Simulation summary

According to HSE06, the (11-20) surface of BaPdP in P63/mmc (4.2 Å film) has a WF of 2.8 eV.
At the BLYP level, a neutral Y-on-Sc antisite (site 1 of 3) in YScN2 in C2 (36-atom cell, from the pure elements) (remark: doubtful: it includes the strain energy of another functional's geometry) shows a defect formation enthalpy ΔHf of 0.7 eV.
At the r²SCAN level, neutral zirconium on the titanium site (site 2 of 3) in monoclinic zirconium titanium niobium nitride Zr₂Ti₃NbN₆ in Pm, no. 6 (24-atom cell) shows an average outward displacement of the defect's nearest neighbors of 0.055 Å and a max. displacement of host atoms of 0.112 Å.
According to r²SCAN, a (11-20)-oriented surface of hexagonal lithium strontium phosphide LiSrP in P6₃/mmc, no. 194 (8.7 Å film) has a surface formation energy of 0.9 J/m^2.
At the r²SCAN level, a zinc-for-silicon substitution in tetragonal hafnium silicide Hf₂Si in I4/mcm, no. 140 (1 in 8) shows a substitutional energy of 2.0 eV.
According to r²SCAN, a gallium-for-gold substitution (site 1 of 4) in tetragonal Mg₂Au₉Zn intermetallic in P4/mmm, no. 123 (1 in 18) (remark: doubtful) has a substitutional energy of 0.1 eV.
According to LDA, ThSi2-type YSi2 in I41/amd (remark: doubtful: it includes the strain energy of another functional's geometry) has an E_form of -0.6 eV/atom.
According to r²SCAN, a neutral platinum monovacancy in rhombohedral Mg₄Rh₂PtAu intermetallic in R-3m, no. 166 (32-atom cell) has a near-Fermi-level density of states (DOS, window half-width ≈ 0.4 eV) of 0.259 states/eV per atom.
According to r²SCAN, a neutral silver monovacancy (next to 2 Ag, 9 Al and 1 Cu) in orthorhombic Ag₂CuAl₄ intermetallic in Imm2, no. 44 (35-atom cell) has an average outward displacement of the defect's nearest neighbors of -0.059 Å and a max. displacement of host atoms of 0.121 Å.
At the r²SCAN level, monoclinic Cu₃Ag₆Pd₃Sn₄ intermetallic in Cm, no. 8 shows an E_form of -0.1 eV/atom.
At the HSE06 level, Si substituting for Ge (site 1 of 3) in La2Cu4Ge3As in P4mm (1 in 9) shows a near-Fermi-level density of states (DOS, window half-width ≈ 0.4 eV) of 0.151 states/eV per atom.
According to PBEsol, a (110)-oriented surface of tetragonal ordered RuGe₀.₅Sn₀.₅ in P4/mmm, no. 123 (6.5 Å film) has a surface formation energy of 1.4 J/m^2.
At the PBEsol+D3(BJ)-ATM level, a (100)-oriented surface of tetragonal Np₂Rh₂In intermetallic in P4/mbm, no. 127 (11.2 Å film) shows a near-Fermi-level density of states (DOS, window half-width ≈ 0.2 eV) of 2.766 states/eV per atom, a spin polarization around the Fermi energy of 75.31 % and a largest single-site spin moment (m_max) of 3.422 Bohr magnetons.
According to HSE12, orthorhombic vanadium titanium oxide V₂TiO₅ in Cmcm, no. 63 has a net magnetization of 0.5 μB per atom.
According to HISS, TiAl in R-3m has a calculated band gap of 0.0 eV. In the lab, TiAl (phase not stated) shows a band gap of 0 eV (metallic, no gap).
At the OFR2 level, triclinic silver gold tin antimonide Ag₃Au₃Sn₄Sb₄ in P-1, no. 2 shows a near-Fermi-level density of states (DOS, window half-width ≈ 0.4 eV) of 0.413 states/eV per atom.
At the PET-MAD-S 1.6 (machine-learned potential) level, a (001)-oriented surface of tetragonal BaPt₄Al₄ intermetallic in I4/m, no. 87 (9.2 Å film) shows a surface formation energy of 1.2 J/m^2.
According to HSE06, a (101)-oriented surface of tetragonal PtCuGa₄ intermetallic in P4/mmm, no. 123 (13.5 Å film) has a near-Fermi-level density of states (DOS, window half-width ≈ 0.2 eV) of 0.314 states/eV per atom.
According to r²SCAN, hexagonal potassium zinc antimonide KZnSb in P6₃/mmc, no. 194 has a cell volume per atom of 31 Å³/atom. Measurements on KZnSb (P63/mmc) find a volume of 31.24 Å³/atom (diffraction).
According to rev-vdW-DF2, a sheet of MgSn2O3 in Pmmn (2 layers) has an ionisation energy of 4.5 eV.
At the HISS+SOC level, a molybdenum-for-germanium substitution in tetragonal MgGeAs₂ in I-42d, no. 122 (1 in 8) shows a calculated energy gap between occupied and unoccupied states of 1.020 eV.
According to r²SCAN, a neutral sulfur monovacancy (site 1 of 2) in orthorhombic barium copper sulfide BaCu₂S₂ in Pnma, no. 62 (40-atom cell, from the pure elements) has a defect formation enthalpy ΔHf of 3.6 eV.
At the PBEsol+DMFT level, orthorhombic hafnium titanium copper telluride Hf₅TiCuTe₂ in Amm2, no. 38 shows a calculated band gap of 0.0 eV.
According to rVV10, a free-standing 2D crystal of monoclinic ordered In₀.₅Ga₀.₅Se₀.₇₅Te₀.₂₅ in Pm, no. 6 (2 layers) has a cleaving energy of 0.3 J/m^2.